Calculated properties

- S1 Se2 Sn3 [P-3m1, No. 164]: LDA ΔEf -0.2 eV/atom
- C2 Co3 Mg2 Ni3 [P-4m2, No. 115]: PET-OMat-S (machine-learned potential) ΔEf -0.1 eV/atom
- Co2 Ge1 Zn1 [Fm-3m, No. 225]: LDA V/N 11 Å3/atom
- gadolinium monoarsenide [Fm-3m, No. 225]: SevenNet-0 (machine-learned potential) V/N 26 Å3/atom; vs experiment: volume 25.08 Å³/atom (diffraction)
- Cl1 P1 W1 [P-6m2, No. 187]: LDA C33 75.21 GPa, C44 35.19 GPa
- Al2 N5 Sc2 Y1 [R-3m, No. 166]: PBEsol CBM effective mass 0.29 m₀
- InAlGa2Sb4 [Cm]: PBE ΔEf -0.1 eV/atom
- lutetium orthoniobate [P-4m2, No. 115]: PBEsol (remark: doubtful) CBM effective mass 0.59 m₀